DFT results

1. tetragonal W2Pt6In2P in P4/mmm, No. 123: r²SCAN heat of formation 0.0 eV/atom
2. trigonal FeCr3S6 in P31m, No. 157: r²SCAN calculated minimum vertical gap between the valence and conduction bands 0.63 eV
3. rhombohedral Li4Ni3ScO8 in R-3m, No. 166, double counting: following, kelvin: 600: PBEsol+DMFT at 600 K magnetic-ion share of the DMFT DOS at the gap edge where that share is smaller (0 if gapless or if a wide band sets the gap) 0.0 %
4. wurtzite boron phosphide: the RPA on formation and cohesion (on PBEsol's orbitals) random-phase-approximation (RPA) formation energy -0.50 eV/atom, E_coh (RPA) 4.93 eV/atom [experiment: BP (F-43m): cohesive energy = 229 kcal/mol (four-coordinate structure); BP (cubic, F-43m): formation enthalpy = -29 kcal/mol, or -0.629 eV/atom (295 K, from violet phosphorus)]
5. orthorhombic LuAP in Imma, No. 74: r²SCAN calculated bandgap 5.2 eV
6. rhombohedral BaTeF6 in R-3m, No. 166: r2SCAN+rVV10 D_calc 5.01 g/cc, signed distance to the hull of all other phases (positive above) 103 meV/atom, cohesive energy 4.22 eV/atom
7. rhombohedral Pb3CdCl8 in R-3m, No. 166: HSE calculated bandgap 3.8 eV
8. tetragonal Rb2V2OS2 in I4/mmm, No. 139: r2SCAN+rVV10 magnetic moment per atom 0.0 μB/atom
9. tetragonal LiInF4 in I41/a, No. 88: r²SCAN magnetic moment per atom 0.0 μB/atom
10. tetragonal NaInTe2 in I4/mcm, No. 140: r2SCAN+rVV10 heat of formation -0.7 eV/atom
11. triclinic AuTeBr7 in P-1, No. 2: HSE calculated bandgap 2.2 eV
12. orthorhombic CsSmMnSe3 in Cmcm, No. 63: r2SCAN+rVV10 heat of formation -1.7 eV/atom
13. triclinic Fe3O5 in P-1, No. 2: r2SCAN+U D_calc 4.99 g/cc, density of states at the Fermi level 0.012 per eV per atom
14. orthorhombic Na2AuAs in Cmcm, No. 63: r2SCAN+rVV10 mean atomic volume 22 Å³/atom
15. RbLaTiO4 in P4/nmm: HSE calculated minimum vertical gap between the valence and conduction bands 4.21 eV
16. trigonal CaO2H2 in P-3m1, No. 164: GGA-PBE mean atomic volume 11 Å³/atom [experiment: volume = 10.96 Å³/atom (diffraction)]